Simulation summary

1. RbNaRhF6 [P312, no. 149]: DFT-LDA volume 16.8 Å³ per atom
2. Xe [Im-3m, no. 229], P = 1.5 GPa: HSE06+D3 volume 52.1 Å³ per atom
3. Sc4CoAg2Ga [R-3m, no. 166]: r²SCAN+rVV10 volume 18.2 Å³ per atom
4. Ba2Pd4AuSb3 [P-4m2]: hybrid DFT (HSE06) volume 23.8 Å³ per atom
5. CClN [Pmmn], at 1.5 GPa: PET-OMat-S+D3(BJ) (machine-learned potential) volume 17.7 Å³ per atom; vs measured: CClN (Pmmn) at ambient pressure: volume 21.63 Å³/atom (diffraction)
6. Cd2FeHgTe4 [Pmm2, no. 25], under uniaxial strain of +2.25% in the [010] direction: DFT (PBEsol) volume 32.1 Å³ per atom
7. CrRh3 [Pm-3m, no. 221], under uniaxial strain of +2.4% in the [111] direction: DFT (r2SCAN) volume 13.8 Å³ per atom
8. Mg3HgZn4Se8 [P3m1, no. 156], ε_biax = -2% in the (0001) plane: DFT (r2SCAN) volume 24.2 Å³ per atom
9. C6H4F4Br2N2 [P-1, no. 2]: rVV10 volume 13.2 Å³ per atom
10. K2BaMnV2O8 [P-3m1, no. 164], ε_biax = -1% in the (11-20) plane: DFT (PBEsol) volume 14.2 Å³ per atom; vs measured: unstrained K2BaMnV2O8 (P-3m1): volume 15.02 Å³/atom (293 K, diffraction)
11. Hf2Sn3S2Se8 [P3m1, no. 156]: HSE06+D3 volume 25.6 Å³ per atom
12. cubic ScPb2TaO6 [Fm-3m, no. 225], P = 3 GPa: DFT (r2SCAN) volume 13.3 Å³ per atom
13. Ag2CO3 [P2_1/m, no. 11], under uniaxial strain of +1% in the [001] direction: DFT (r2SCAN) volume 12.5 Å³ per atom; vs measured: unstrained Ag2CO3 (P21/m): volume 12.57 Å³/atom (diffraction)
14. Nb2VSiGe5 [C2]: DFT (PBEsol) volume 15.1 Å³ per atom
15. NbS2 [Pa-3, no. 205]: GFN1-xTB (tight binding) (remark: doubtful: this method may have relaxed the cell to another structure than the given one) volume 17.1 Å³ per atom
16. CaAuLi3 [I4mm]: HSE12+SOC volume 23.0 Å³ per atom
17. LuInCl6 [C2/m, no. 12]: PET-MAD-S 1.6+D3(BJ) (machine-learned potential) volume 27.5 Å³ per atom
18. FeCu2 [Fmmm, no. 69], ε_biax = +1.5% in the (001) plane: MACE-MPA-0 (machine-learned potential) (remark: not the ground state) volume 12.1 Å³ per atom
19. Cu9InSn2 [P-6m2, no. 187]: AM05 volume 14.7 Å³ per atom
20. Ti5C2N3 [Immm, no. 71], ε_biax = -1.5% in the (001) plane: DFT (r2SCAN) volume 9.5 Å³ per atom
21. TiSb3P [Pm, no. 6], under uniaxial strain of +3% in the [010] direction: PET-OMAD-S (machine-learned potential) volume 23.5 Å³ per atom
22. SiO2 [P6_222, no. 180], under uniaxial strain of +1.6% in the [0001] direction: BKS (force field) volume 13.8 Å³ per atom; vs measured: unstrained SiO2 (P6222): volume 13.23 Å³/atom (diffraction)
23. V3Mn3Ge2 [Pmm2, no. 25]: DFT (r2SCAN) volume 12.1 Å³ per atom
24. BaIrGe [P4/nmm, no. 129]: PET-MAD-S 1.6 (machine-learned potential) volume 29.3 Å³ per atom